{"formula": "orthorhombic zinc tin nitride", "sg": "Pna21, orthorhombic", "xc": "perturbation theory (r2SCAN)", "electronic contribution to the dielectric constant as entered in AMSET": 7.6}
{"formula": "Re2Nb4N", "sg": "Fd-3m, cubic", "xc": "G0W0@r2SCAN", "τe at 2 eV (G₀W₀) [fs]": 6.5, "λ_IMFP of electrons at an energy of 2 eV (G0W0) [nm]": 1.3, "λ_IMFP of electrons at an energy of 5 eV (G0W0) [nm]": 0.4, "hot-hole lifetime at 2 eV (G0W0) [fs]": 7.9, "hot-hole inelastic mean free path λh at 2 eV from one-shot GW [nm]": 1.4}
{"formula": "AlPtHf", "sg": "P-62m, hexagonal", "xc": "r2SCAN", "heat of formation [eV per atom]": -1.1}
{"formula": "VSiO3", "sg": "C2/c", "xc": "r2SCAN+U", "remark": "without scattering by spins", "lattice thermal conductivity along the a axis at 300 K from the Boltzmann transport equation with r2SCAN+U [W/m·K]": 18.20, "lattice contribution to the thermal conductivity along b at 300 K (Peierls–Boltzmann equation, r2SCAN with a Hubbard U correction) [W/m·K]": 16.81, "c-axis lattice thermal conductivity at 300 K from the Boltzmann transport equation with r2SCAN+U [W/m·K]": 23.83, "largest eigenvalue of κ_lat (r2SCAN+U, phonon BTE, T = 300 K) [W/m·K]": 25.97, "directionally averaged isotopically pure lattice thermal conductivity κ_lat at 300 K from the Boltzmann transport equation with r²SCAN+U [W/m·K]": 20.05}
{"formula": "Hf3ZrN4", "sg": "R-3m", "xc": "r2SCAN", "heat of formation [eV per atom]": -1.9}
{"formula": "Pd5B2", "sg": "C2/c", "xc": "r2SCAN", "electrical resistivity of a square nanowire 8 nm wide at 300 K (r2SCAN) [μΩ cm]": 33.7}
{"formula": "Sn7Ir3", "sg": "Im-3m, cubic", "xc": "r2SCAN", "heat of formation [eV per atom]": -0.2}
{"formula": "SrB4O7", "sg": "Pmn21", "case": "temperature: 300, grain: 20, mass of: Sr, mass: 16.0", "xc": "Boltzmann equation in the hybrid HSE06, with Sr's mass set to 16", "average lattice thermal conductivity at 300 K from the Boltzmann transport equation (HSE06, mass of one element changed) [W/m·K]": 22.00, "κL along the highest-κL direction with one element's mass modified (BTE, HSE06, 300 K) [W/m·K]": 24.98, "HSE06 Boltzmann-transport lattice thermal conductivity κl along the poorest-conducting direction at 300 K after mass substitution on one element [W/m·K]": 17.84, "lattice thermal conductivity anisotropy ratio κ_max/κ_min at 300 K (BTE, HSE06, one element's mass changed)": 1.40, "isotopically pure κ_lat at 300 K (orientational average, phonon BTE, HSE06, mass substitution on one element) [W/m·K]": 22.31, "mean relative phonon linewidth at 300 K (BTE, HSE06, one element's mass changed) [%]": 0.61}
{"formula": "Ni2Ba2I", "sg": "R-3m, rhombohedral", "xc": "Meep, on r2SCAN", "wire-grid polarizer extinction ratio at 248 nm [dB]": 13.9, "transmission of the wire grid at 248 nm [%]": 51}
{"formula": "YbC6", "sg": "P63/mmc, hexagonal", "xc": "r2SCAN", "bulk modulus B [GPa]": 178}
{"formula": "CrV", "sg": "Pm-3m, cubic", "xc": "r2SCAN", "magnetic moment [μB/atom]": 0.4}
{"formula": "CeTi2O6", "sg": "C2/c", "xc": "the Bethe-Salpeter equation for an X-ray absorption spectrum (on r2SCAN's bands)", "remark": "at one of O's 3 sites", "BSE absorption cross-section at the first O K-edge peak [Mb]": 1.84}
{"formula": "La4P3Se", "sg": "Cmmm, orthorhombic", "xc": "r2SCAN", "volume per atom [Å3/atom]": 28}
{"formula": "(3 3 1) Sr7Na surface", "sg": "Fm-3m, cubic", "xc": "r2SCAN", "specific surface energy [J m-2]": 0.4}
{"formula": "MoNb3", "sg": "Fm-3m, cubic", "xc": "r2SCAN", "bulk modulus B [GPa]": 198, "lab value": "Nb0.75Mo0.25 (alloy, Im-3m): bulk modulus 188.8 GPa (298 K, ultrasonic pulse superposition)"}
{"formula": "V2CuTe4", "sg": "Pm, monoclinic", "xc": "r2SCAN, for the best-conducting or the mean polarisation", "remark": "above a zero of ε1 at 0.80 eV that is too damped to count", "lowest plasmon energy ħω_p (highest-conductivity or averaged polarization) [eV]": 17.22}
{"formula": "Tl4Pd4Ba3", "sg": "Immm, orthorhombic", "xc": "r2SCAN", "magnetic moment [μB/atom]": 0.0}
{"formula": "sulvanite-type copper vanadium telluride", "case": "temperature: 300, mass of: V, mass: 181.0", "xc": "Boltzmann equation in the hybrid HSE06, with V's mass set to 181", "coherence fraction κC/κL at 300 K (HSE06 phonon BTE, one element's mass changed) [%]": 1.21, "four-phonon scattering fraction for heat-carrying phonons at 300 K (BTE, HSE06, one element's mass changed) [%]": 10.5, "MFP above which phonons carry half of the heat at 300 K (HSE06 Boltzmann transport, mass of one element altered) [nm]": 85.8, "κL along a at 300 K (HSE06 BTE, one element's mass changed) [W/m·K]": 4.46, "lattice thermal conductivity along the b axis at 300 K from the Boltzmann transport equation in HSE06 with the atomic mass of one element changed [W/m·K]": 4.46, "lattice thermal conductivity along the c axis at 300 K (BTE, HSE06) with the atomic mass of one element altered [W/m·K]": 4.46}
{"formula": "wurtzite ZnS", "sg": "P63mc", "xc": "HSEsol", "theoretical E_gap [eV]": 3.4, "lab value": "band gap 3.91 eV (2H, 2 K, gap at Gamma)"}
{"formula": "half-Heusler titanium nickel stannide", "xc": "HSE06", "minimum vertical separation between the two lowest conduction bands near the CBM (HSE06, up to 5 eV) [eV]": 0.98}
{"formula": "Mo", "sg": "Im-3m", "case": "(321) surface", "xc": "r2SCAN", "vacuum work function [eV]": 4.2, "lab value": "work function 4.14 eV ((321) face, relative to emitter average, field emission)"}
{"formula": "Ho3GaTe2", "sg": "C2/m", "xc": "r2SCAN+rVV10", "bulk modulus B [GPa]": 63}
{"formula": "(1 0 0) Hf3Ca2O8 surface", "sg": "C2/m, monoclinic", "xc": "r2SCAN", "ionization energy [eV]": 4.5}
{"formula": "Zr5CdIn3", "sg": "P63/mcm", "xc": "r2SCAN", "bulk modulus B [GPa]": 102}